Simulation summary

Crystal	Space group	System	lab value	Theory	Remark	Result
BaNiO3	P63mc	-	a = 5.631, c = 4.808 Å (diffraction)	GGA-PBEsol	-	unit-cell edge length a 5.587 angstrom; lattice constant c 4.792 angstrom; density 6.256 g/cc; mean distance to the closest neighbouring atom 2.054 angstrom
MoCrV₂	P4/mmm	-	-	PET-OMat-S (machine-learned potential)	-	bulk modulus B0 216 GPa
FeMn₅	Cm	biaxial ε∥ = -1.6%, (100) plane	-	GGA-PBEsol	-	volume 10.0 A^3/atom
GaInS₃	P6₁	uniaxial strain ε = -3% along [0001]	-	HSE	-	volume 23.8 A^3/atom
AlAg₄Sc₅	P4/mmm	-	-	r²SCAN	-	density of states within about 0.2 eV of the Fermi energy 0.654 states/eV per atom
Ti₃SnC₂Se₂	P3m1	under an applied pressure of 6 GPa	-	r²SCAN	-	density of states within about 0.2 eV of the Fermi energy 0.362 states/eV per atom
CH₈N₄O₄Te	P-1	biaxial ε∥ = +2%, (100) plane	-	r2SCAN+D3(BJ)	-	me* 1.03 mₑ
Y6WS12	R-3	-	-	GGA-PBEsol	-	hole effective mass (harmonic mean over directions) 0.578 mₑ
Mn4Pt2CuAg	C222	+2% biaxial strain in the (001) plane	-	GGA-PBEsol	-	net spin moment 0.02 Bohr magnetons per atom
Tl₄CdP₄Se	R3m	-	-	SevenNet-0+D3(BJ) (machine-learned potential)	-	ΔEf 0.10 eV atom⁻¹
stannite ZnCu₂GeS₄	I-42m	[001]–[100] shear strain: +4.5%	-	PET-MAD-S 1.6 (machine-learned potential)	-	E_strain 5.042 meV per atom; τ_shear 2.030 GPa
Sr₂SiO₄	I4/mmm	-	-	rigid-ion Morse (force field)	-	volume 12.5 A^3/atom
Al₅Co₆Ta	Cmmm	-	-	EAM (force field)	-	volume 13.4 A^3/atom
Ga₁₂Ti	Im-3	-	-	DFT-LDA	-	calculated bandgap energy 0.00 eV
MoZrTi2O8	P422	-	-	DFT-LDA	doubtful: it includes the strain energy of another functional's geometry	ΔEf -3.09 eV atom⁻¹
TiVCr	Imma	on the lattice of TiTaCr	-	GGA-PBEsol	-	density of states within about 0.2 eV of the Fermi energy 1.188 states/eV per atom; G_Hill 40.60 GPa; Hill-averaged Young's modulus 109.8 GPa; νH 0.352; longitudinal wave velocity of the polycrystalline aggregate 5.627 km s⁻¹; vt (polycrystal) 2.691 km s⁻¹
VS	P6₃mc	↑↓↑↓ spin order	-	r²SCAN	-	density of states within about 0.4 eV of the Fermi energy 0.500 states/eV per atom; maximum atom-resolved spin moment 2.047 Bohr magnetons
YbKBr₃	Pm-3m	-	-	r²SCAN	doubtful	hole effective mass (harmonic mean over directions) 1.359 mₑ
In5Sb3As2	C2	-	-	PET-OMat-S (machine-learned potential)	-	volume 33.6 A^3/atom
GaMnMo₄Se₈	F-43m	-	-	GGA-PBEsol	-	density of states within about 0.4 eV of the Fermi energy 0.455 states/eV per atom; spin polarization near the Fermi level -74.63 %; maximum atom-resolved spin moment 2.743 Bohr magnetons
SnCaTeO₆	P312	-	-	MACE-MPA-0 (machine-learned potential)	without LO-TO splitting	highest phonon wavenumber at q = 0 (without LO–TO splitting) 641 cm-1
monoclinic ZrO2	P21/c	-3% uniaxial strain along [001]	unstrained ZrO2 (P21/c): volume = 11.88 Å³/atom (diffraction)	MACE-MPA-0+D3(BJ) (machine-learned potential)	-	volume 11.8 A^3/atom
Fe₂P₂O₇	P2₁/c	-	-	PBEsol+DMFT	-	largest long-lived d-shell local moment in the paramagnetic state 3.868 Bohr magnetons; largest equal-time local magnetic moment of any d shell 3.885 Bohr magnetons
Hg₅Ta	P4/mmm	-	-	DFT-LDA	doubtful: it includes the strain energy of another functional's geometry	ΔEf 0.16 eV atom⁻¹